Simulation summary

Q: What does DFT-PBEsol give for MgLi₂SnSe₄ (I4̄)?
A: The elastic stiffness coefficient c33 is 43.47 GPa, the elastic stiffness coefficient c44 is 18.56 GPa, the highest zone-center phonon frequency of the computed cell is 349.0 cm-1, the isotropic Poisson ratio (VRH) is 0.334, the longitudinal wave speed cL in a polycrystal is 3.527 km/s and the transverse wave speed cT in a polycrystalline solid is 1.761 km/s.

Q: What does PET-OMAD-S (machine-learned potential) give for orthorhombic indium monosulfide?
A: The volume per atom is 23.1 Å³ per atom.
Experimentally, it has a volume of 23.29 Å³/atom (diffraction).

Task: estimate the PET-OMAD-S (machine-learned potential) result for Ba₂CaTe₃ (P3̄m1).
Answer: ΔEf -1.70 eV per atom

Task: estimate the DFT-PBEsol result for HfTiNbAu (P4mm).
Answer: electrical resistivity at 300 K 26.7 uOhm cm

Task: estimate the DFT-PBEsol result for Sr2Ca2Bi2S (I4/mmm).
Answer: theoretical energy gap 0.70 eV

Q: What does G0W0+BSE give for Na2AlGaS4 (I-4)?
A: The 589 nm refractive index with excitonic contributions included is 2.212.

Task: estimate the TM result for TiNbAl (P6₃/mmc).
Answer: ΔEf -0.35 eV per atom

Task: estimate the hybrid DFT (HSE06) result for Ge₆Se₅Te (C2/m).
Answer: theoretical Eg^dir 0.282 eV

Task: estimate the hybrid DFT (HSE06) result for ζ′-Au₅Sn.
Answer: density of electronic states g(E) within roughly 0.2 eV on either side of the Fermi level 0.215 states/eV per atom

Q: What does r2SCAN+rVV10 give for CoPtSe₄ (P2/m) (+1.5% uniaxial strain along [010]) (remark: without LO-TO splitting)?
A: The maximum zone-center phonon frequency (no LO-TO splitting) is 282 cm-1.

Q: What does DD-RSH-CAM give for orthorhombic tridymite (silica) (C222₁) (-1% biaxial strain in the (001) plane)?
A: The theoretical energy gap is 11.00 eV.
As measured, unstrained SiO2 (phase not stated) has a band gap of 9.0 eV (indirect).

Q: What does BLYP give for PtAu2Cu9 (P-3m1)?
A: The density of electronic states g(E) within roughly 0.4 eV on either side of the Fermi level is 0.288 states/eV per atom.